Computed values

At the PET-OMat-S+D3(BJ) (machine-learned potential) level, C14H4Br10 (P-1) (at 2 GPa) shows an average volume per atom of 15 Å^3/atom. In experiments on C14H4Br10 (P-1) at ambient pressure, the volume is 17.65 Å³/atom (273 K, diffraction).
According to DFT (r2SCAN), Cu2HgSnS2Se2 (#1) (pressurized to 1 GPa) has a 589 nm reflectivity of 29.47 %, a n at 589 nm of 3.003, an extinction coefficient at 589 nm of 1.002, a n at 193 nm of 2.083 and an extinction coefficient at 193 nm of 1.632.
According to rev-vdW-DF2, Ta2NbWSe8 (#25) (+4.5% biaxial strain in (010), no Poisson relaxation) has an average DOS within approximately ±0.4 eV of the Fermi level of 0.630 states/eV per atom, an E_strained − E_unstrained of 50.51 meV/atom and a mean in-plane normal stress in the tension-positive convention of 7.710 GPa.
According to DFT (r2SCAN), chalcopyrite cadmium silicon phosphide ((001) biaxial strain, ε = +0.75%) has an average volume per atom of 21 Å^3/atom.
At the r2SCAN+rVV10 level, Sn2GeZnSe4 (Pm) shows a unit-cell parameter a of 4.800 Å, a cell parameter along the b axis of 3.966 Å, a length of lattice vector c of 11.07 Å, a mass density of 5.457 g/cm^3, an average distance from each atom to its closest neighbor of 2.554 Å and an angle between the a and c axes of the conventional cell of 93.38 degrees.
At the hybrid DFT (HSE06) level, Ga4Al2N3AsP2 (#146) ((0001) biaxial strain, ε = +0.8%) shows an average DOS within approximately ±0.4 eV of the Fermi level of 0.045 states/eV per atom.
At the DFT (r2SCAN) level, MgPb3S3Se (R3m) (+3% biaxial strain in the (0001) plane) shows a unit-cell parameter a of 4.228 Å, a length of lattice vector c of 39.97 Å, a mass density of 6.612 g/cm^3, an average distance from each atom to its closest neighbor of 2.920 Å, a d_min(S–first shell) of 2.775 Å and a longest S bond length in the first coordination shell of 3.018 Å.
At the hybrid DFT (HSE06) level, SrPdAs (P-6m2) shows an average volume per atom of 24 Å^3/atom.
At the PBEsol+SOC level, Ag2FeCuP2O8 (#81) (uniaxial [001] strain of +3%) shows a net magnetic moment μ of 0.4 Bohr magnetons per atom.
According to LC-ωPBE, rhombohedral aluminum carbide (strained +3.6% in shear between [1-100] and [11-20]) has a calculated direct band gap of 7.917 eV.
At the PBEsol+DMFT level, TiCuPt3Al (#38) shows a largest local d moment surviving at long times in the paramagnet of 0.114 μ_B, a largest instantaneous d-electron local moment of 1.542 μ_B and an effective mass enhancement of 1.056.
According to DFT-PBEsol, YInCO (#166) has an elastic-constant Debye temperature T_D of 458.4 K.
At the r2SCAN+rVV10 level, MnV5Cr2 (#139) (remark: doubtful: a missing or small moment may come from starting with too little spin, or none) shows an average DOS within approximately ±0.2 eV of the Fermi level of 1.054 states/eV per atom.
According to v2-sregTM, ordered Zn0.75Hg0.25S0.75Se0.25 (#38) has a conduction-band effective mass of 0.14 m_0.
At the DFT (r2SCAN) level, LaYO3 (Imma) shows a calculated direct band gap of 4.345 eV.
At the hybrid DFT (HSE06) level, UCaO4 (#166) (remark: doubtful) shows a conduction-band effective mass of 3.16 m_0.
At the DFT-PBEsol level, Ba2UP2O10 (C2/m) shows a hole effective mass (harmonic mean over directions) of 2.947 m_0.
According to hybrid DFT (HSE06), β-mercury sulfide (#216) ((001) biaxial strain, ε = +0.75%) has a calculated direct band gap of 0.369 eV. Experiment gives HgS (F-43m) an optical gap of 0.54 eV (film, absorption edge from transmission and reflection).
According to PBEsol+DMFT, 1T-VS2 (P-3m1) (-1.5% biaxial strain in the (10-10) plane, other dimensions held) has a largest local d moment surviving at long times in the paramagnet of 0.346 μ_B, a largest instantaneous d-electron local moment of 1.815 μ_B and an effective mass enhancement of 1.346.
At the r2SCAN+D3(BJ) level, C10H8Br2Cl2P2Pt (#2) shows an average volume per atom of 14 Å^3/atom.
At the DFT (LDA) level, CaRuC (#129) shows an average DOS within approximately ±0.2 eV of the Fermi level of 0.444 states/eV per atom.
At the PBEsol+DMFT level, Ni7SiAs2 (#139) shows a largest local d moment surviving at long times in the paramagnet of 0.059 μ_B, a largest instantaneous d-electron local moment of 0.995 μ_B and an effective mass enhancement of 1.325.
At the DFT-PBEsol level, BaMoAsO6 (#162) shows a net magnetic moment μ of 0.1 Bohr magnetons per atom.
According to SOGGA, VCr2Mn3 (#123) has an average DOS within approximately ±0.2 eV of the Fermi level of 1.351 states/eV per atom.